Simulation summary

NaCl [R3m], +3% biaxial strain in the (11-20) plane
functional: DFT (r2SCAN)
cell parameter a: 4.466 Å
c-axis lattice parameter: 42.68 Å
ρ: 1.638 g/cm^3
avg. NN distance rNN: 2.677 Å
shortest center-to-vertex distance in the Cl coordination polyhedron: 2.672 Å
longest Cl bond length in the first coordination shell: 2.706 Å
observed: unstrained NaCl (rock salt, Fm-3m): density 2.2 g/cm³ (290 K)

K4ThS4 [C2/m]
functional: DFT (r2SCAN)
remark: doubtful
hole effective mass mh* harmonically averaged over directions: 1.899 m_0

Sb4Se2S3 [C2/c]
functional: r2SCAN-L
strong optical absorption onset E_onset at 10 μm⁻¹: 1.570 eV
reflectivity at 589 nm: 40.04 %
n(589 nm): 3.912
n(193 nm): 1.344
optical extinction coefficient at a wavelength of 193 nm: 1.683

UMo₄Al₈ [I4/mmm, no. 139]
functional: r2SCAN+SOC
magnetic moment: 0.10 μ_B/atom

Ni [Fm-3m]
functional: DFT (PBEsol)
theoretical Eg: 0.00 eV
observed: band gap 0 eV (a metal, no gap)

ordered Al₀.₆In₀.₄N [Immm, no. 71], on the lattice of Sc3In2N5
functional: SevenNet-0 (machine-learned potential)
frequency of the lowest Γ-point optical mode (negative values denote imaginary frequencies): -328.4 cm⁻¹

TiMoTaC₃ [P3m1, no. 156], at 16 GPa
functional: PET-OMat-S (machine-learned potential)
cell volume per atom: 10.1 Å^3/atom

Ti7MnB8 [Cm]
functional: SCAN+rVV10
remark: doubtful: it includes the strain energy of another functional's geometry
formation energy from the elements: -0.83 eV/atom